Calculated properties

crystal, space group, system, functional, result, observed
Al2 Ga3 N4 P1, R3m, at 3 GPa, r2SCAN, lattice constant a 3.239 Å; lattice constant c 40.54 Å; density 4.734 g/cm³; mean distance to the nearest neighbour 1.948 Å; shortest distance from N to its first shell of neighbours 1.882 Å; longest distance from N to its first shell of neighbours 1.975 Å, -
Al3 B3 N3 P2 Sb1, P31m, +1.5% biaxial strain in the (0001) plane, HSE06, lattice constant a 5.667 Å; lattice constant c 5.423 Å; density 3.733 g/cm³; mean distance to the nearest neighbour 1.805 Å; shortest distance from B to its first shell of neighbours 1.597 Å; longest distance from B to its first shell of neighbours 1.597 Å, -
barium iridium oxide (Ba2Ir3O8), C2/m, +1.2% biaxial strain in the (001) plane, r2SCAN, lattice constant a 12.07 Å; lattice constant b 6.549 Å; lattice constant c 5.420 Å; density 8.132 g/cm³; mean distance to the nearest neighbour 2.099 Å; shortest distance from Ir to its first shell of neighbours 1.997 Å, -
barium nickel silicide (BaNi2Si), Pmmn, -, r2SCAN, lattice constant a 4.031 Å; lattice constant b 6.491 Å; lattice constant c 6.036 Å; density 5.947 g/cm³; mean distance to the nearest neighbour 2.528 Å, "a = 4.068, b = 6.58, c = 5.976 Å (X-ray diffraction, on the paper's own axes)"